Calculations on C1 Ge1 Mn3 (Pm-3m) (no spin) with r2SCAN meta-GGA yield a calculated band gap Eg of 0.00 eV. Calculations on Mn1 Pd2 Pt2 (C2/m) with r2SCAN meta-GGA yield a density ρ of 14.58 g/cm³, a formation energy with respect to competing phases of 42 meV atom⁻¹, a cohesive energy of 4.90 eV per atom and a total DOS at the Fermi energy of 0.85 per eV per atom. Calculations on NaTlBr4 (P212121) with r²SCAN+rVV10 yield a heat of formation of -0.97 eV per atom. With LDA+U, we obtain for Fe1 In1 O3 (R3m) a spin-spiral wavenumber q (generalised Bloch theorem) of 358 ° per nm. With r2SCAN meta-GGA, we obtain for Mo1 Ni2 Si2 (Cmc2_1) a heat of formation of -0.34 eV per atom. As measured, Ga1.5Fe0.5O3 (alloy, C2/m) has a smallest direct gap of 3.68 eV (film, doped, optical transmission). With PBE0, we obtain for Fe1 Ga3 O6 (P-6m2) a calculated smallest direct gap of 3.98 eV and a formation energy with respect to competing phases of 102 meV atom⁻¹. With r2SCAN meta-GGA, we obtain for Ge2 Mn2 Th1 (I4/mmm) a density ρ of 8.58 g/cm³, a formation energy with respect to competing phases of -126 meV atom⁻¹, a cohesive energy of 4.63 eV per atom and a total DOS at the Fermi energy of 0.26 per eV per atom. Calculations on the (111) Be1 Nb4 Si1 surface (P4/mcc) with r2SCAN meta-GGA yield a specific surface energy of 2.75 J m-2. With r²SCAN+rVV10, we obtain for Cu2Ta2Se5 (P312) a magnetization M of 0.00 μ_B/atom. Calculations on Ba2 Bi2 O1 Se4 (C2/m) with r2SCAN meta-GGA yield a density ρ of 6.12 g/cm³, a formation energy with respect to competing phases of 52 meV atom⁻¹ and a cohesive energy of 3.87 eV per atom. With r²SCAN+U, we obtain for Cr1 Nb2 O6 (P4_2/mnm) a density ρ of 5.52 g/cm³ and a formation energy with respect to competing phases of 4 meV atom⁻¹. With r²SCAN+rVV10, we obtain for Sb2TeS2 (R3m) a K0 of 37 GPa. With the RPA on formation and cohesion (on r²SCAN's orbitals), we obtain for Al1 In1 S6 Si2 (R3) (remark: from fcc In) a random-phase-approximation (RPA) formation energy of -0.84 eV per atom. With r²SCAN+rVV10, we obtain for K3 P11 (Pbcn) a magnetization M of 0.00 μ_B/atom. Calculations on Al1 As2 Cu3 (P31m) with r²SCAN+rVV10 yield a mean atomic volume of 16.5 Å3/atom. Calculations on Cu5 Fe1 O4 (P-1) (transition: Curie) with HSE06 fit to orders, Monte Carlo yield a Curie temperature from HSE06 energy mapping of 398 K.